DFT results

Compound & Symmetry & System & Method & Remark & Result & measured \\
\hline
tetragonal TaGa$_3$ & I4/mmm & - & DFT-PBE & - & a 3.831 Å; c-axis lattice parameter 8.750 Å; density 10.09 g cm⁻³; mean nearest-neighbour distance 2.709 Å & a = 3.79, c = 8.94 Å (diffraction) \\
monoclinic PtAs$_2$ & C2/c & - & PET-OMat-S (machine-learned potential) & - & bulk modulus B 85 GPa & PtAs2 (cubic pyrite, Pa-3): bulk modulus = 224 GPa (powder, synchrotron X-ray diffraction in diamond anvil cell) \\
zinc-blende InSb & F-43m & +1% uniaxial strain along [001] & DFT-PBE & - & density 5.361 g cm⁻³; mean nearest-neighbour distance 2.877 Å; shortest center-to-vertex distance in the In coordination polyhedron 2.877 Å; maximum first-shell In–neighbour separation r$_{max}$ 2.877 Å; average transverse strain -0.341 % & unstrained InSb (zincblende, F-43m): density = 5.7751 g/cm³ (300 K) \\
trigonal ScCu$_2$GaO$_4$ & P$\bar{3}$m1 & uniaxial [0001] strain of +0.8% & DFT-PBEsol & without LO-TO splitting & ω$_{max}$(Γ) 730 cm-1 & - \\
NiAs-type MoN & P6$_3$/mmc & - & revTPSS & - & density of states N(E) averaged over approximately E$_F$ ± 0.2 eV 0.462 states/eV per atom; average band velocity magnitude at E$_F$ 7.153 10⁵ m/s & - \\
trigonal AgCrS$_2$ & P$\bar{3}$m1 & - & PBEsol+U & - & total magnetic moment per atom 0.8 μB/atom & - \\
hexagonal TaReB$_4$ & P$\bar{6}$m2 & - & DFT-PBE & - & cell volume per atom 9 A^3/atom & - \\
monoclinic HfTiO$_4$ & Pc & - & DFT-PBEsol & - & calculated direct band gap 3.004 eV & - \\
Ag2CO3 & P21/m & +4.5% biaxial strain in the (100) plane & DFT-PBEsol & - & a 3.074 Å; lattice parameter b 10.02 Å; c-axis lattice parameter 5.179 Å; density 5.876 g cm⁻³; mean nearest-neighbour distance 1.595 Å; shortest center-to-vertex distance in the Ag coordination polyhedron 2.198 Å & Ag2CO3 (P21/m): a = 4.852, b = 9.549, c = 3.254 Å (295 K, synchrotron X-ray powder diffraction, on the paper's own axes); unstrained Ag2CO3 (monoclinic, P21/m): density = 6.077 g/cm³ (293 K) \\
tetragonal PbTiO$_3$ & P4mm & biaxially strained by -2% in the (110) plane & GW (G0W0@PBE) & - & calculated band gap E$_g$ 3.4 eV & - \\
hexagonal Na$_3$Sb & P6$_3$/mmc & under an applied pressure of 0.5 GPa & GW (G0W0@PBE) & - & calculated band gap E$_g$ 1.0 eV & Na3Sb (hexagonal, P63/mmc): band gap = 1.1 eV (n-type photocathode) \\
1T-PtSe$_2$ & - & - & DFT (LDA) & - & density of states N(E) averaged over approximately E$_F$ ± 0.2 eV 0.250 states/eV per atom; average band velocity magnitude at E$_F$ 4.942 10⁵ m/s & - \\
Ni6GaSi & P4/mmm & +2% uniaxial strain along [110] & SevenNet-l3i5 (machine-learned potential) & - & E$_{strain}$ 2.557 meV/atom; stress along the uniaxial loading direction (positive for tension) 3.565 GPa & - \\
orthorhombic MgZnCd$_2$O$_4$ & Cmc2$_1$ & -3.6% (010) biaxial strain, out-of-plane dimension fixed & CHGNet 0.3.0 (machine-learned potential) & - & E$_{strain}$ 26.77 meV/atom; average of the two in-plane principal stresses (tension taken as positive) -8.710 GPa & - \\
monoclinic Mo$_2$SSe$_2$Te & P2$_1$/m & biaxially strained by +2.4% in the (001) plane & r²SCAN+D3(BJ) & - & conduction-band effective mass 0.69 m_0 & - \\
monoclinic GeSi$_2$ & C2/m & uniaxial [100] strain of +3.6%, laterally clamped & Tersoff (force field) & - & min. optical phonon freq. at Γ (imag. as negative) 152.6 cm-1 & - \\
ZnSnSe2 & Pm & - & DFT-PBEsol & - & formation energy from the elements -0.4 eV atom⁻¹ & - \\
orthorhombic CrSBr & Pmmn & uniaxial [001] strain of -1.6% & DFT (LDA) & - & cell volume per atom 21 A^3/atom & - \\
hexagonal CrMoNi$_6$ & P$\bar{6}$m2 & under an applied pressure of 2.5 GPa & DFT-PBEsol & - & total magnetic moment per atom 0.3 μB/atom & - \\
orthorhombic HfTiN$_2$ & Pmmn & - & vdW-DF-C09 & - & min. optical phonon freq. at Γ (imag. as negative) 149.7 cm-1 & - \\
monoclinic Ni$_5$Au$_2$ & C2/m & biaxially strained by -2% in the (001) plane & DFT-PBE & - & total magnetic moment per atom 0.4 μB/atom & - \\
tetragonal AuAg$_9$InSn & P4mm & uniaxial [001] strain of +2% & DFT-r2SCAN & - & average transverse strain -0.891 % & - \\
rhombohedral BaGa$_2$SnO$_6$ & R32 & - & PET-OMat-S (machine-learned potential) & without LO-TO splitting & ω$_{max}$(Γ) 696 cm-1 & - \\
D022 TaAl3 & I4/mmm & +2% uniaxial strain along [110] & DFT (LDA) & - & cell volume per atom 15 A^3/atom & unstrained TaAl3 (I4/mmm): volume = 15.75 Å³/atom (293 K, diffraction) \\
orthorhombic GdAuSi$_2$ & Immm & - & PBE+U & - & cell volume per atom 19 A^3/atom & - \\
orthorhombic PtNiSi$_2$ & Pmc2$_1$ & uniaxial [010] strain of +1.2% & DFT-r2SCAN & - & maximum first-shell Si–neighbour separation r$_{max}$ 2.739 Å; average transverse strain -0.373 % & - \\
trigonal BaSiSb$_2$ & P3m1 & lattice parameters set to EuSiSb$_2$ values & DFT-PBE & - & density of states N(E) averaged over approximately E$_F$ ± 0.2 eV 0.843 states/eV per atom; average band velocity magnitude at E$_F$ 3.251 10⁵ m/s & - \\
rhombohedral La$_2$PbHfO$_6$ & R$\bar{3}$ & under an applied pressure of 6 GPa & DFT-r2SCAN & - & a 6.109 Å; c-axis lattice parameter 14.17 Å; density 8.259 g cm⁻³; mean nearest-neighbour distance 2.156 Å; shortest center-to-vertex distance in the O coordination polyhedron 2.065 Å; maximum first-shell O–neighbour separation r$_{max}$ 2.065 Å & - \\
orthorhombic ZrNbSi$_4$ & F222 & - & DFT-PBE & - & formation energy from the elements -0.6 eV atom⁻¹ & - \\
Hf2S2SeTe & P3m1 & on the lattice of Mo2S2SeTe & DFT (LDA) & - & density of states N(E) averaged over approximately E$_F$ ± 0.2 eV 0.597 states/eV per atom & - \\
orthorhombic MgSn$_2$CdS$_4$ & Cmmm & under an applied pressure of 2 GPa & DFT-r2SCAN & - & density of states N(E) averaged over approximately E$_F$ ± 0.2 eV 0.126 states/eV per atom & - \\
cubic AgSn$_2$ & Fm$\bar{3}$m & - & DFT-PBEsol & - & a 6.677 Å; density 7.704 g cm⁻³; mean nearest-neighbour distance 2.891 Å & - \\